Calculated properties

TPSS run on MoW2S9 (Cmmm, #65), at 2 GPa finished: cell volume per atom = 27.3 A^3/atom
DFT-r2SCAN run on IrMo (P-6m2, #187) finished: cell volume per atom = 14.8 A^3/atom; vs expt.: IrMo (Pmma): volume 14.64 Å³/atom (diffraction)
PET-OMat-S (machine-learned potential) run on Mo4NbEr (F-43m, #216) finished: cell volume per atom = 18.3 A^3/atom
r2SCAN+rVV10 run on CdCa3O4 (P4/mmm, #123) finished: cell volume per atom = 13.4 A^3/atom